First-principles data

LiC6 (P6/mmm), B substituting for C, 2.78% B; r²SCAN+D3(BJ); D(E) averaged from about 0.4 eV below to about 0.4 eV above EF 0.152 states/eV per atom
ordered SnS₁.₅Se₀.₅ (#31); PBE+D3(BJ); calculated bandgap energy 0.79 eV
Nb₂CAs MAX phase, neutral arsenic vacancy, periodic cell with 32 atoms; DFT (PBEsol); D(E) averaged from about 0.4 eV below to about 0.4 eV above EF 0.392 states/eV per atom
SnGe₃Si₂N₈ (#6), neutral germanium vacancy (site 2 of 3), periodic cell with 28 atoms; optB88-vdW (remark: doubtful: the moment doesn't fit the electron count, so bands are partly filled on this k-mesh); total magnetic moment per cell 2.886 μB; maximum site-projected spin moment 0.625 μB
FeBi₂LaO₆ (#146), cadmium replacing bismuth (6-fold site), substitution level 1/6; DFT (PBEsol); length of lattice vector a 5.845 Å; c-axis length 14.29 Å; average distance from the impurity site to the 6 nearest atoms 2.438 Å; lattice volume change on a per-atom basis -4.163 %
ZrNbN₂ (#187), (112̄0)-oriented surface, 6.1 Å thick film; DFT (PBEsol); vacuum work function 3.81 eV
MoNi₆Si₆ (#191), (101̄1)-oriented surface, 3.7 Å thick film; DFT (PBE); average nearest-neighbour interatomic distance 2.249 Å; extent of the slab's atomic coordinates along the surface normal 4.244 Å; shortest interatomic distance d_min 2.179 Å
Ta₂AlLaO₈ (#8); MACE-MPA-0 (machine-learned potential); Voigt–Reuss–Hill shear modulus 24.57 GPa; Hill-averaged Young's modulus 69.12 GPa; maximum zone-centre phonon frequency ω_max of the modelled cell 881.0 cm⁻¹; Hill-averaged Poisson ratio 0.407; longitudinal acoustic velocity (polycrystalline average) 5.048 km/s; transverse elastic wave velocity in the polycrystal 2.003 km/s
carbon (#227), (110)-oriented surface, 6.3-Å-thick slab passivated with hydrogen; hybrid DFT (HSE06); ionisation energy 3.96 eV
In₂CO (#156); DFT (PBEsol); D(E) averaged from about 0.2 eV below to about 0.2 eV above EF 0.200 states/eV per atom
NbCoO₄ (#12), (100)-oriented surface, 11.5 Å thick film; DFT (PBEsol) (remark: doubtful: the cells may differ in a second way, such as a distortion that only some of them made, so their differences needn't come from the stated change); E_vac − E_CBM 6.77 eV
zinc-blende indium(III) antimonide, germanium replacing antimony, substitution level 1/16; DFT (PBE); length of lattice vector a 6.612 Å; average distance from the impurity site to the 4 nearest atoms 2.684 Å; lattice volume change on a per-atom basis -1.285 %
PdNiGe2 (Pmc21), (010) surface, 18.0 Å film; DFT (r2SCAN); average nearest-neighbour interatomic distance 2.396 Å; extent of the slab's atomic coordinates along the surface normal 16.88 Å; shortest interatomic distance d_min 2.346 Å
CeB6 (Pm-3m), (111) surface, 7.1 Å film; DFT (PBEsol); maximum site-projected spin moment 0.510 μB
spinel tin(IV) nitride, neutral nitrogen vacancy, 28-atom supercell, Sn-rich conditions; SevenNet-0 (machine-learned potential); E_f 1.29 eV
Zr₂GeSiO₈ (#82), neutral oxygen vacancy (next to 1 Si), periodic cell with 24 atoms; RPBE; calculated widest gap in the density of states around EF 2.105 eV; calculated HOMO-LUMO energy gap ΔEHL 2.105 eV
Al₄GaScIn₂O₁₂ (#1); DFT-LDA; effective mass of electrons 0.34 mₑ
C15 Pd₂Sr, neutral palladium vacancy, periodic cell with 24 atoms; DFT (PBE); D(E) averaged from about 0.4 eV below to about 0.4 eV above EF 0.442 states/eV per atom
CdZn3S3Se (Cm), under +1.6% of biaxial strain in the (001) plane (on the ordered crystal's own axes); HSE03; calculated widest gap in the density of states around EF 2.337 eV; calculated HOMO-LUMO energy gap ΔEHL 2.337 eV
Pt₃Ti₂Se₁₀ (#164); GFN1-xTB (tight binding); D(E) averaged from about 0.4 eV below to about 0.4 eV above EF 0.629 states/eV per atom
ZnLi₂Si₃ (#156), (112̄0)-oriented surface, 6.1 Å thick film; DFT (PBE); D(E) averaged from about 0.2 eV below to about 0.2 eV above EF 0.366 states/eV per atom
AlGaO₃ (#8), lead replacing gallium (6-fold site), substitution level 1/6; DFT (PBE); total magnetic moment per cell 0.958 μB; maximum site-projected spin moment 0.235 μB
MnPt3, (111) film, about 9 Å thick, with Ta for the outermost Mn; DFT (PBEsol); net magnetization 0.55 μB/atom
chromium diantimonide (#58), selenium replacing antimony, substitution level 1/16; MACE-MPA-0 (machine-learned potential) (remark: not the ground state; doubtful: it relaxed to a cell whose proportions differ from the given one's by over 8%); energy of substitution -0.55 eV
NbTaO₅ (#6), hafnium replacing tantalum, substitution level 1/4; PW91; calculated widest gap in the density of states around EF 1.688 eV; calculated HOMO-LUMO energy gap ΔEHL 0.000 eV
Ga2AlSb3 (Imm2), (010) surface, 19.5 Å film; PET-OMat-S (machine-learned potential); surface energy per unit area 0.44 J m-2
WNbGeSi₃ (#6), neutral germanium antisite on the silicon site (next to 4 Ge, 3 Nb, 1 Si and 2 W), 24-atom host supercell, chemical potentials taken from the elemental phases; DFT (PBEsol); E_f 0.48 eV
WNb₃Si₈ (#71); MACE-MPA-0 (machine-learned potential); V/N 14.3 Å³/atom
NiFeB₂ (#31), (010)-oriented surface, 5.1 Å thick film; DFT (PBEsol) (remark: doubtful); surface energy per unit area 2.78 J m-2
caesium hexachloroplatinate (#225), tellurium replacing chlorine, substitution level 1/24; r²SCAN0 (remark: doubtful); calculated widest gap in the density of states around EF 2.061 eV [measured: undoped Cs2PtCl6 (Fm-3m): optical gap 2.16 eV (powder)]
NbTa₂C₃ (#71), (010)-oriented surface, 4.4 Å thick film; DFT-LDA (remark: doubtful: it includes the strain energy of another functional's geometry); surface energy per unit area 2.08 J m-2
IrTiSi₂ (#26), (010)-oriented surface, 4.7 Å thick film; DFT (r2SCAN); D(E) averaged from about 0.2 eV below to about 0.2 eV above EF 0.621 states/eV per atom